Computed values

- TiVC2 in P4/mmm: MACE-MPA-0 (machine-learned potential) bulk modulus 314 GPa
- MoGe in P-6m2: DFT (PBEsol) bulk modulus 196 GPa
- geikielite (magnesium titanium trioxide) in No. 148: PET-OMAD-S (machine-learned potential) bulk modulus 168 GPa; vs lab value: bulk modulus 161 GPa (single crystal, high-pressure single-crystal X-ray diffraction)
- MoGeC2 in No. 160: PET-MAD-S 1.6 (machine-learned potential) bulk modulus 182 GPa
- TiRu3Al2 in No. 164: DFT (PBEsol) bulk modulus 226 GPa
- Rh3Ag in No. 123: DFT (PBEsol) bulk modulus 225 GPa
- ordered Na0.5Li0.5CoO2 in No. 166, 1 + 1 superlattice: DFT (PBEsol) bulk modulus 155 GPa
- zincblende boron monophosphide in No. 216: DFT (PBEsol) bulk modulus 169 GPa; vs lab value: bulk modulus 169 GPa
- B2 LuHg: PET-OMAD-S (machine-learned potential) bulk modulus 75 GPa
- alpha-Zr2N2S, -1% biaxial strain in the (0001) plane: DFT (PBEsol) bulk modulus 181 GPa
- In2GaN3 in P-3m1: DFT (PBEsol) bulk modulus 191 GPa
- LaCdGe in P63mc: PET-OMAD-S (machine-learned potential) bulk modulus 63 GPa
- ullmannite-type PdSbS: DFT (PBEsol) bulk modulus 106 GPa
- nickel monoselenide in No. 194, on the lattice of NiS: r2SCAN meta-GGA bulk modulus 236 GPa
- ZnIn2 in Fm-3m: PET-OMat-S (machine-learned potential) bulk modulus 37 GPa
- cristobalite-type boron orthophosphate in No. 82, +1% biaxial strain in the (110) plane: DFT (PBEsol) bulk modulus 54 GPa; vs lab value: BPO4 (I-4): bulk modulus 56 GPa (powder, high-pressure X-ray diffraction)